## GeCSi10 [Cm], +3.38% [010]/[001] shear strain
PBE results
remark: without LO-TO splitting
ω_max(Γ): 664 cm⁻¹

## AlSb, in the unit cell of GaSb
PBE+D3 results
remark: without LO-TO splitting
ω_max(Γ): 313 cm⁻¹
experimental value: unstrained AlSb (F-43m): highest zone-centre phonon = 319 cm⁻¹ (infrared reststrahlen reflectivity)

## LaNi2 [P6/mmm], in the unit cell of LaAg2
CHGNet 0.3.0 (machine-learned potential) results
remark: without LO-TO splitting
ω_max(Γ): 99 cm⁻¹

## tetragonal SrTiO3 [I4/mcm], under biaxial strain of -1% in the (001) plane
rigid-ion Morse (force field) results
remark: doubtful; without LO-TO splitting
ω_max(Γ): 708 cm⁻¹
experimental value: unstrained SrTiO3 (cubic perovskite, Pm-3m): highest zone-centre phonon = 546 cm⁻¹ (earlier experimental reports)

## Hg4S2SeTe [P3m1]
PBEsol results
remark: without LO-TO splitting
ω_max(Γ): 255 cm⁻¹

## SbNbS4 [P-6m2]
LDA results
remark: without LO-TO splitting
ω_max(Γ): 372 cm⁻¹

## Cu3Au-type PdAu3, +3% [001] uniaxial strain, lateral dimensions fixed
EAM (force field) results
remark: without LO-TO splitting
ω_max(Γ): 135 cm⁻¹

## Zr3GeO8 [P-43m]
LAK results
remark: without LO-TO splitting
ω_max(Γ): 763 cm⁻¹

## rutile ZnF2, [100] axis strained uniaxially by +1.6%
PBEsol results
remark: without LO-TO splitting
ω_max(Γ): 504 cm⁻¹
experimental value: unstrained ZnF2 (rutile, P42/mnm): highest zone-centre phonon = 522 cm⁻¹ (single crystal, B2g mode)

## ordered Ge0.5Si0.5O2 [Cmmm], +3.38% [001]/[100] shear strain
r2SCAN results
remark: without LO-TO splitting
ω_max(Γ): 908 cm⁻¹

## Hg4TeSe2S [P-42m]
PBEsol results
remark: without LO-TO splitting
ω_max(Γ): 230 cm⁻¹

## rock salt HfB [Fm-3m]
vdW-DF-cx results
remark: without LO-TO splitting
ω_max(Γ): 468 cm⁻¹

## GeSb2SeTe3 [Imm2]
PET-OMAD-S (machine-learned potential) results
remark: without LO-TO splitting
ω_max(Γ): 203 cm⁻¹

## anatase TiO2 [I4_1/amd], under biaxial strain of +2% in the (001) plane, other dimensions fixed
r2SCAN+D3(BJ) results
remark: without LO-TO splitting
ω_max(Γ): 583 cm⁻¹
experimental value: unstrained TiO2 (anatase, I41/amd): highest zone-centre phonon = 639 cm⁻¹ (powder, Raman)

## LiTaO3 [Cmcm]
PET-OMAD-S (machine-learned potential) results
remark: without LO-TO splitting
ω_max(Γ): 883 cm⁻¹

## SiSSe, sheet, on the lattice of GeSSe
PBE results
remark: without LO-TO splitting
ω_max(Γ): 481 cm⁻¹